Calculated properties

Mo<sub>5</sub>Mn<sub>3</sub>Mg<sub>2</sub>N<sub>10</sub> (R3m) was studied in HSE06, where its calculated band gap equals 1.08 eV.

Hg<sub>3</sub>CuPd<sub>5</sub> (P6<sub>3</sub>/mcm) was studied in r2SCAN, where its calculated band gap equals 0.00 eV.

Within HSE06, PbGeTe<sub>2</sub> (R3m) is found to have a calculated band gap of 1.06 eV.

Mn<sub>2</sub>CoN<sub>3</sub> (P-3m1) was studied in r2SCAN, where its calculated band gap equals 0.00 eV.

Within HSE06, boron monosulfide (P6<sub>3</sub>/mmc) is found to have a calculated band gap of 2.60 eV. In the lab, BS (rhombohedral layered r-BS, R-3m) shows a band gap of 3.1 eV (powder, 300 K, UV-visible absorption spectroscopy).

Within HSE06, sulvanite NbCu<sub>3</sub>Te<sub>4</sub> (P-43m) is found to have a calculated band gap of 1.57 eV.

CdZnSi2As4 (I-4) was studied in HSE06, where its calculated band gap equals 1.77 eV.

Within G0W0 with spin-orbit coupling, Ga<sub>2</sub>InCa<sub>2</sub>Si<sub>3</sub>O<sub>12</sub>F (P2<sub>1</sub>/m) is found to have a calculated band gap of 6.74 eV.

Within r2SCAN+rVV10, BiPbSe<sub>3</sub> (Cm) (spin polarization neglected) is found to have a calculated band gap of 0.00 eV.

aluminum monosulfide (R-3m) was studied in HSE06+D3, where its calculated band gap equals 1.94 eV.

Ge3SiO8 (Immm) was studied in evGW0, where its calculated band gap equals 5.51 eV.

SnRhZr (Cm) was studied in r2SCAN, where its calculated band gap equals 0.28 eV.

Within HSE06, Be<sub>2</sub>Ge<sub>3</sub>O<sub>8</sub> (C2/m) is found to have a calculated band gap of 4.86 eV.

Within HSE06, Ag<sub>3</sub>NaSi<sub>2</sub>O<sub>6</sub> (Pca2<sub>1</sub>) is found to have a calculated band gap of 2.44 eV.

Zn<sub>4</sub>Sb<sub>2</sub>Te<sub>3</sub> (P222<sub>1</sub>) was studied in G0W0 with spin-orbit coupling, where its calculated band gap equals 1.70 eV.

Within r2SCAN, Sc<sub>3</sub>S<sub>2</sub>Cl<sub>2</sub> (R-3m) is found to have a calculated band gap of 0.00 eV.